First-principles data

Within r2SCAN, rhombohedral As4Te3 in R-3m is found to have a volume of 26.6 Å³/atom.

cubic InCo2Mn in Fm-3m was studied in HSE06 (remark: doubtful), where its volume equals 15.5 Å³/atom.

Within MACE-MPA-0+D3(BJ) (machine-learned potential), monoclinic As2OS2 in C2/m is found to have a volume of 19.0 Å³/atom.

Within HSE06, rhombohedral Ga6O in R-3m is found to have a volume of 20.8 Å³/atom.

Within PBEsol, orthorhombic AuKSe in Cmcm is found to have a volume of 29.0 Å³/atom. Experiment gives it a volume of 29.27 Å³/atom (diffraction).

Within PET-OMat-S+D3(BJ) (machine-learned potential), monoclinic sulfur (S) in P21/c (biaxially strained by -1.2% in the (100) plane) is found to have a volume of 22.8 Å³/atom. Experiment gives unstrained S (P21/c) a volume of 26.50 Å³/atom (diffraction).

trigonal WNbCN in P3m1 (under 3 GPa pressure) was studied in r2SCAN, where its volume equals 10.7 Å³/atom.

Within SevenNet-l3i5 (machine-learned potential), orthorhombic AgNb5 in Cmmm (+0.8% axial strain in the [001] direction) is found to have a volume of 18.2 Å³/atom.